Calculated properties

Calculations on orthorhombic ZnSnN2 (space group Pna21) with AMSET (on r2SCAN's bands) yield an electron mobility (μ_e) in the PD of 3986.1 cm² V⁻¹ s⁻¹ and a μ_h (photodiode) of 51.0 cm² V⁻¹ s⁻¹.
With r²SCAN, we obtain for La₂CoIrO₆ (space group P2₁/c, no. 14) a ΔH_f of -2.4 eV per atom.
Calculations on Ho3Al4 (space group Immm) with r²SCAN yield a cell volume per atom of 22 Å³/atom.
With r²SCAN, we obtain for LaInO₃ (space group P6₃cm, no. 185) a B_0 of 140 GPa.
With r²SCAN, we obtain for the (100) surface of Sr2OsTaO6 (space group C2/m) a specific surface energy of 1.4 J m-2.
Calculations on ErGeH (space group Cmcm, no. 63) with Boltzmann equation in r2SCAN+rVV10 (remark: without scattering by electrons; metallic, and in good metals electrons carry most of the heat; the lattice part leaves out scattering by electrons, so may be too high) yield a κ_L anisotropy (max/min) at 300 K from the r²SCAN phonon BTE of 2.35, a smallest principal value of the lattice thermal conductivity tensor at 300 K from the Boltzmann transport equation with r²SCAN of 4.84 W m⁻¹ K⁻¹ and an average lattice thermal conductivity at 300 K (r2SCAN+rVV10) of 8.46 W m⁻¹ K⁻¹.
Measurements on CsLaZnTe3 (Cmcm) find a density of 5.248 g/cm³ (orthorhombic, 153 K, calculated from X-ray cell). With r2SCAN+rVV10, we obtain for CsLaZnTe₃ (space group Cmcm, no. 63) a ρ of 5.20 g/cc, an E_compound − E_competing phases of -2 meV atom⁻¹ and an atomisation energy per atom of 3.70 eV per atom.
With the Bethe-Salpeter equation for an X-ray absorption spectrum (on r2SCAN's bands), we obtain for Lu₃CuO₆ (space group P-1, no. 2) (remark: at one of O's 3 sites) a BSE-calculated cross-section σ at the first peak of the oxygen K-edge NEXAFS spectrum of 1.54 Mb.
With r2SCANh, we obtain for GaAl₂P₃ (space group Cc, no. 9) a static relative permittivity of 10.
When BaGeO3 (hexagonal) is measured, the refractive index is 1.726 (at 589 nm, greatest principal value). With r2SCANh, of the electrons alone, at long wavelengths, we obtain for pseudowollastonite-type BaGeO₃ a n_max − n_min of 0.058 and a n of 1.679.
With Boltzmann equation in the hybrid HSE06, we obtain for orthorhombic AgAlO₂ a κ_C/(κ_P + κ_C) at 300 K (phonon BTE, HSE06) of 22.47 %, a ratio of maximum to minimum directional lattice thermal conductivity at 300 K from the Boltzmann transport equation with HSE06 of 1.19, a lattice thermal conductivity along the least conductive direction at 300 K (BTE, HSE06) of 1.97 W m⁻¹ K⁻¹, a mean relative phonon linewidth at 300 K (BTE, HSE06) of 4.78 % and a Tr(κ_ph)/3 at 300 K at the HSE06 level of 2.2 W m⁻¹ K⁻¹.
Calculations on Ag₂ZnSiTe₄ (space group I-4, no. 82) (carriers: electrons) with a model fitted to full electron-phonon transport (PBEsol, on bands fitted to HSE06's, with spin-orbit coupling) (remark: not converged) yield an optimal orientation-averaged n-type S²σ from a model fitted to full e-ph matrix elements of 12 μW/(cm K²).
Calculations on TaPt₂ (space group Cmcm, no. 63) with r2SCAN, from the Fermi surface yield a ⟨ω_p⟩ of 4.33 eV.
With r²SCAN, we obtain for Zr₂Si (space group I4/mcm, no. 140) a λ_ep⟨(ħω)²⟩ of 132 meV² and an α²F-weighted log-average phonon energy from r2SCAN, including any correction for SOC of 21.4 meV.
As measured, TbAl2Ge2 (P-3m1) has a volume of 20.72 Å³/atom (diffraction). With r2SCAN+rVV10, we obtain for TbAl₂Ge₂ (space group P-3m1, no. 164) a cell volume per atom of 21 Å³/atom.
With r2SCAN+rVV10, we obtain for CdIn2S4 (space group Fd-3m) a rigidity modulus of 24 GPa and an E-modulus of 65 GPa.